Formula	Space group	Method	Average volume per atom [Å^3/atom]	experiment
AlMgAgS3	C222_1	hybrid DFT (HSE06)	22	-
CuY3SiS7	P6_3	hybrid DFT (HSE06)	20	-
ordered IrTe1.5Se1.5	R-3	r2SCAN+rVV10	24	-
ordered Hf0.25Zr0.75O2	I-42m	DFT (r2SCAN)	11	-
Al4Ga2Cu2TeS9	P1	DFT (r2SCAN)	21	-
BiSrO3	P4_2/n	DFT (r2SCAN)	16	BiSrO3 (P21/c): volume = 15.38 Å³/atom (diffraction)
SnBe2GeP4	P222_1	r2SCAN+rVV10	19	-
AuLaSb	P6_3/mmc	DFT (r2SCAN)	27	volume = 26.13 Å³/atom (295 K, diffraction)
Al2C3N6	R-3c	hybrid DFT (HSE06)	11	-
Nb5Ge2B	I4/mcm	DFT (r2SCAN)	16	-
Heusler Co2MnSi	Fm-3m	DFT (r2SCAN)	11	volume = 11.09 Å³/atom (diffraction)
RuZn16Si15N32	P1	r2SCANh	10	-
Zr2Au3NaO6	C2/m	DFT (r2SCAN)	15	-
AgScS2	I-42d	DFT (r2SCAN)	24	-
V2BeO6	P-1	r2SCANh	15	-
Al6Ni9Si10	R3m	DFT (r2SCAN)	13	-
CrH3F6	R-3	r2SCAN+U+rVV10	11	-
AuCa2N	R-3m	r2SCANh	20	AuCa2N (Cmcm): volume = 19.89 Å³/atom (diffraction)
AlScPbS4	P2_1	DFT (r2SCAN)	23	-
Zr2HfSc6N6	P-31m	r2SCAN+rVV10	14	-
ULa2O6	Fddd	hybrid DFT (HSE06)	14	-
GaW3	Pmna	DFT (r2SCAN)	16	-
Mo3CsSe3	P6_3/m	r2SCAN+rVV10	25	-
BeLaBaO3F	P-6m2	r2SCAN+rVV10	16	-